Computed values

formula	space group	system	method	remark	result	experiment
R8 germanium	-	-	PBEsol	-	lowest optical phonon at the zone centre (negative if imaginary) 53.53 cm⁻¹	-
4H-silicon carbide	-	+2.4% (0001) biaxial strain	EDIP (force field)	without LO-TO splitting	highest zone-center phonon frequency 1087 cm⁻¹	unstrained SiC (3-layer polytype, F-43m): highest zone-centre phonon 795 cm⁻¹ (Raman)
YScGa4N6	Cm	-	GW (G0W0 from PBE)	-	computed band gap 3.55 eV	-
MoS2 (molybdenum disulphide)	-	isolated sheet, ε_biax = +3% in plane	HSE06	-	computed smallest direct gap 1.985 eV	-
CaCd2As2	P-3m1	-	r2SCAN	without LO-TO splitting	highest zone-center phonon frequency 188 cm⁻¹	-
cubic strontium hafnate	-	pressure: 9 GPa	GW (G0W0 from PBE)	-	computed smallest direct gap 5.879 eV	SrHfO3 (Pnma): band gap 6.1 eV (film, spectroscopic ellipsometry)
Cs4KF5	C2/m	-	PBEsol	-	formation energy -2.95 eV per atom	-
SnZnO2	Pm	pressure: 1.5 GPa	rev-vdW-DF2	-	lattice constant a 4.380 Å; lattice constant b 3.303 Å; lattice constant c 5.191 Å; density 5.223 g/cm³; mean distance to the nearest neighbour 1.958 Å	-
MoSSe	P63mc	-	r2SCAN	-	computed smallest direct gap 1.704 eV	-
Ag4SbAs	P4mm	-1.5% [100] uniaxial strain	PBEsol	-	density of states within about 0.2 eV of the Fermi level 0.421 states/eV per atom	-
Hf3ZrS8	P-42m	-	r2SCAN	-	computed smallest direct gap 1.241 eV	-
Ge2C3	R3m	-	GFN1-xTB (tight binding)	-	density of states within about 0.2 eV of the Fermi level 0.152 states/eV per atom	-
GeSb2S4	R3m	-	rev-vdW-DF2	-	lattice constant a 3.864 Å; lattice constant c 37.68 Å; density 4.543 g/cm³; mean distance to the nearest neighbour 2.661 Å; shortest distance from Sb to its first shell of neighbours 2.664 Å; longest distance from Sb to its first shell of neighbours 2.914 Å	-
ScPb2TaO6	Amm2	+1% (001) biaxial strain	PET-OMat-S (machine-learned potential)	-	volume 14.4 Å³ per atom	-
InGa3TeSe3	P3m1	-	PBE+D3	-	mean electron effective mass 0.08 electron masses	-
Ga2AlAs3	P3m1	+3% (0001) biaxial strain	r²SCAN+rVV10	-	volume 23.7 Å³ per atom	-